Simulation summary

hybrid DFT (HSE06) predicts that HgBeTe2 [I-42d] has a theoretical minimum direct band gap of 1.88 eV, a theoretical band gap with SOC of 1.57 eV, a volumetric mass density of 6.91 g/cm^3 and an E_hull (compound itself excluded from the hull) of 24 meV/atom. hybrid DFT (HSE06) predicts that InSbS4 [P2/m] has a theoretical minimum direct band gap of 1.48 eV and a theoretical band gap with SOC of 1.12 eV. hybrid DFT (HSE06) gives Sn2Te5 [C2/m] a theoretical minimum direct band gap of 0.95 eV and a theoretical band gap with SOC of 0.68 eV. hybrid DFT (HSE06) gives CdInAsS [P3m1] a theoretical minimum direct band gap of 1.01 eV. r²SCANh gives Ba3ZnO4 [R-3c] a theoretical minimum direct band gap of 3.34 eV, a theoretical band gap with SOC of 3.27 eV, a volumetric mass density of 6.06 g/cm^3 and an E_hull (compound itself excluded from the hull) of 31 meV/atom. hybrid DFT (HSE06) predicts that ScGa(BO3)2 [R-3] has a theoretical minimum direct band gap of 6.67 eV. PBE0 gives Sr2Zr7O16 [R-3] a theoretical minimum direct band gap of 6.66 eV, a volumetric mass density of 5.62 g/cm^3 and an E_hull (compound itself excluded from the hull) of -8 meV/atom. hybrid DFT (HSE06) gives zircon-type LuPO4 [I41/amd] a theoretical minimum direct band gap of 8.00 eV. Experimentally, it has an optical gap of 8.6 eV (host exciton creation energy). hybrid DFT (HSE06) gives Hg5Ga2Te8 [I-4m2] a theoretical minimum direct band gap of 0.81 eV. hybrid DFT (HSE06) predicts that Ti2GeO6 [Ibam] has a theoretical minimum direct band gap of 5.67 eV. hybrid DFT (HSE06) predicts that Cu2CdCl4 [P-42m] has a theoretical minimum direct band gap of 2.52 eV, a volumetric mass density of 3.68 g/cm^3 and an E_hull (compound itself excluded from the hull) of 21 meV/atom. hybrid DFT (HSE06) predicts that Ca2ZrTiGe2O10 [P-1] has a theoretical minimum direct band gap of 5.08 eV and a theoretical band gap with SOC of 4.93 eV. hybrid DFT (HSE06) gives tribarium silicate [I4/mcm] a theoretical minimum direct band gap of 5.04 eV and a theoretical band gap with SOC of 4.98 eV. hybrid DFT (HSE06) gives Tl2HgSnTe4 [I-42m] a theoretical minimum direct band gap of 0.81 eV. hybrid DFT (HSE06) predicts that LuSbS3 [P21/m] has a theoretical minimum direct band gap of 2.05 eV. hybrid DFT (HSE06) predicts that TbCuO2 [R-3m] (remark: 4f levels left out) has a theoretical minimum direct band gap of 3.96 eV and a theoretical band gap with SOC of 3.84 eV. hybrid DFT (HSE06) predicts that K2VS2F [P-3m1] has a theoretical minimum direct band gap of 2.17 eV. hybrid DFT (HSE06) gives Ga4Se3 [Pnnm] a theoretical minimum direct band gap of 1.09 eV. hybrid DFT (HSE06) gives HgCdS2 [P3m1] a theoretical minimum direct band gap of 1.14 eV, a theoretical band gap with SOC of 1.13 eV, a volumetric mass density of 6.08 g/cm^3 and an E_hull (compound itself excluded from the hull) of 2 meV/atom. r²SCAN+rVV10 gives Zn2BeO3 [Imm2] a theoretical minimum direct band gap of 2.29 eV. hybrid DFT (HSE06) gives SnGeO4 [Cmmm] a theoretical minimum direct band gap of 2.93 eV and a theoretical band gap with SOC of 2.93 eV. hybrid DFT (HSE06) gives Ge2Te3 [C2] a theoretical minimum direct band gap of 1.23 eV. hybrid DFT (HSE06) gives RbZnPO4 [P21] a theoretical minimum direct band gap of 5.69 eV and a theoretical band gap with SOC of 5.69 eV. r²SCANh gives chalcopyrite ZnSiP2 [I-42d] a theoretical minimum direct band gap of 2.04 eV, a volumetric mass density of 3.41 g/cm^3 and an E_hull (compound itself excluded from the hull) of -160 meV/atom. As measured, it has a smallest direct gap of 2.96 eV (chalcopyrite, 298 K, at Gamma) and a density of 3.39 g/cm³ (X-ray). hybrid DFT (HSE06) gives gallium(I) bromide [Cmcm] a theoretical minimum direct band gap of 1.95 eV. hybrid DFT (HSE06) predicts that Cu2BeSiTe4 [I-4] has a theoretical minimum direct band gap of 1.71 eV. hybrid DFT (HSE06) predicts that BaSrV4N8 [P-31m] has a theoretical minimum direct band gap of 2.37 eV and a theoretical band gap with SOC of 2.27 eV. hybrid DFT (HSE06) gives InAl2P3 [Imm2] a theoretical minimum direct band gap of 2.33 eV. hybrid DFT (HSE06) predicts that BiSbTe3 [P2/m] has a theoretical minimum direct band gap of 0.63 eV. hybrid DFT (HSE06) gives Ag2Ga2TeSe3 [C2] a theoretical minimum direct band gap of 1.32 eV, a volumetric mass density of 5.64 g/cm^3 and an E_hull (compound itself excluded from the hull) of 9 meV/atom. r²SCANh predicts that Cu2ZnSiSe4 [Pmn21] has a theoretical minimum direct band gap of 1.62 eV, a theoretical band gap with SOC of 1.59 eV, a volumetric mass density of 5.27 g/cm^3 and an E_hull (compound itself excluded from the hull) of -13 meV/atom. As measured, it has a smallest direct gap of 2.35 eV (wurtz-stannite, 300 K), a band gap of 2.2 eV (wurtz-stannite, 300 K, indirect) and a density of 5.25 g/cm³. hybrid DFT (HSE06) gives Cu2InAlSeS3 [P1] a theoretical minimum direct band gap of 1.88 eV.